At the DFT (PBE) level, NbP [I41md] (+3% biaxial strain in the (110) plane) shows a V/N of 17 Å^3/atom. At the DFT (PBE) level, AlO<sub>4</sub>Sb [P3<sub>1</sub>21] (+1.5% biaxial strain in the (0001) plane) shows a strain energy per atom of 0.840 meV atom⁻¹ and a mean in-plane normal stress in the tension-positive convention of 0.629 GPa. At the vdW-DF2 level, Co<sub>2</sub>NiSi<sub>6</sub> [I4/mmm] (-0.8% biaxial strain in the (110) plane) shows a near-Fermi-level density of states (DOS, window half-width ≈ 0.2 eV) of 0.311 states/eV per atom, a strain energy per atom of 0.894 meV atom⁻¹ and a mean in-plane normal stress in the tension-positive convention of -1.247 GPa. According to DFT (PBEsol), WC-type NNb [P-6m2] (+2.25% biaxial strain in the (0001) plane) (remark: without LO-TO splitting) has a highest optical phonon frequency at Γ of 521 cm⁻¹. At the HSE06 hybrid DFT level, a two-dimensional crystal of S<sub>4</sub>Se<sub>3</sub>Si<sub>2</sub>TeTi<sub>2</sub> shows a calculated E<sub>gap</sub> of 0.0 eV. At the DFT (PBEsol) level, InAlN2 [P3m1] (-4.5% uniaxial strain along [0001]) shows a strain energy per atom of 22.58 meV atom⁻¹ and a uniaxial tensile stress (negative in compression) of -11.70 GPa. According to SevenNet-0 (machine-learned potential), Ge<sub>3</sub>Si<sub>4</sub>Sn [Pmm2] has a formation energy from the elements of 0.0 eV per atom. As measured, O3Re (Pm-3m) has a volume of 13.02 Å³/atom (diffraction). According to DFT-LDA, cubic O<sub>3</sub>Re has a V/N of 13 Å^3/atom.